Calculated properties

SrPbTi2O6 (space group Fm-3m) by PBE -> theoretical band gap 1.88 eV [measured: Pb0.5Sr0.5TiO3 (alloy): optical gap = 3.55 eV (film)]
SnPt2S2TeSe3, sheet by HSE06 -> theoretical band gap 2.15 eV
W2MoSi6 (space group C2/m), (100) surface, 7.8 Å film by WC -> theoretical band gap 0.00 eV
(0001)-oriented hcp Gd surface, 8.7-Å-thick slab by WC -> theoretical band gap 0.00 eV [measured: bulk Gd (α, P63/mmc): band gap = 0 eV (a metal, no gap)]
(112̄0)-oriented InGaAlN₃ surface (space group P3m1, trigonal), 8.2-Å-thick slab by HSE06@PBE -> theoretical band gap 1.88 eV
HfSSe (space group P2₁/m, monoclinic), 2D sheet, 1-layer-thick film by HSE06@PBE -> theoretical band gap 1.58 eV
Rb2PdAgF6 (space group I4/mmm) by r2SCAN -> theoretical band gap 0.00 eV
CaHBr (space group P4/nmm) by HSE06@PBE -> theoretical band gap 5.28 eV
beta-GaTe by LDA -> theoretical band gap 0.15 eV [measured: GaTe (P63/mmc): smallest direct gap = 1.45 eV (film, optical transmission)]
FeBr3 (space group R-3) by HSE06 -> theoretical band gap 2.04 eV
(001)-oriented alpha-cristobalite SiO₂ surface, 6.9-Å-thick slab by HSE06@PBE -> theoretical band gap 5.55 eV [measured: bulk SiO2 (phase not stated): band gap = 9.0 eV (300 K)]
HfTaW₂O₈ (space group P1̄, triclinic) by PBE -> theoretical band gap 0.00 eV